Calculated properties

- DyMn6Ge6 (P6/mmm, #191): r²SCAN mean atomic volume 15 Å^3/atom; vs measured: volume 14.85 Å³/atom (diffraction)
- CaCuBi (P63/mmc, #194), spin-paired calculation: r2SCAN+rVV10 mean atomic volume 24 Å^3/atom
- K2TcO4 (I4/mmm, #139): r²SCAN mean atomic volume 14 Å^3/atom
- BaGd2CoO5 (Immm, #71): r2SCAN+U mean atomic volume 14 Å^3/atom; vs measured: volume 14.26 Å³/atom (diffraction)
- TaMoC (P21212, #18): r²SCAN mean atomic volume 13 Å^3/atom
- Li6PdBr6Cl2 (Fm-3m): r²SCAN mean atomic volume 21 Å^3/atom
- YMoC2 (Pnma): PBE mean atomic volume 13 Å^3/atom
- IrO2H (Pnnm): optB86b-vdW mean atomic volume 8 Å^3/atom